Computed values

RbAgO (#139) was studied in HSE06, where its calculated direct band gap equals 2.79 eV, its calculated band gap with SOC equals 2.76 eV, its crystallographic density D_x equals 4.63 g/cc and its decomposition energy ΔE_d (compound minus competing phases) equals -91 meV/atom. Ag2MnSnTe4 (#121) was studied in r2SCAN, where its average volume per atom equals 33 Å³/atom. Experiment gives BaSi2O5 (C2/c) a volume of 15.19 Å³/atom (diffraction). BaSi2O5 (#15) was studied in r2SCAN, where its average volume per atom equals 15 Å³/atom. NaScP2S6 (Fdd2) was studied in r2SCAN, where its CB to CB+1 separation ΔE at the CBM k-point equals 0.15 eV, its closest approach in energy of the top valence band to the next lower band around the VBM equals 0.00 eV, its hole effective mass in the lightest direction equals 3.25 m_0, its m_h* along the heaviest direction equals 5.77 m_0, its depth of the highest opposite-spin valence state below the valence band maximum equals 0.00 eV and its energy separation between the highest and second-highest valence bands at the VBM k-point equals 0.19 eV. A (111) slab of CrB-type YGe (#63) was studied in r2SCAN, where its r2SCAN molecular adsorption energy of H2 equals -0.22 eV. Sr3ScCrO6 (R-3c) was studied in r2SCAN, where its net magnetization equals 0.0 Bohr magnetons per atom. ZnCoFe4O8 (#216) was studied in r2SCAN, where its formation energy per atom equals -1.6 eV/atom. Dilute-limit Fe incorporation in V3GaC (#63) was studied in r2SCAN, where its solution energy of Fe equals 0.75 eV, its dissolution energy of iron at saturation equals 0.86 eV and its Fe solute misfit volume ΔV equals -1.1 Å^3. A (013) slab of Ni4B3 (#62) (no spin) was studied in PBEsol, where its surface energy per unit area equals 2.4 J/m2. A (0001) slab of Na3Ag3W2O6F6 (#148) was studied in r2SCAN+rVV10 (remark: may be polar), where its surface energy per unit area equals 0.9 J/m2. Within r2SCAN, a (011) slab of HfZr2O (#15) is found to have a work function φ of 3.3 eV. Within r2SCAN, a neutral O vacancy in Lu2Ru2O7 (Fd-3m) is found to have a ΔM_tot per vacancy of 1.12 μB.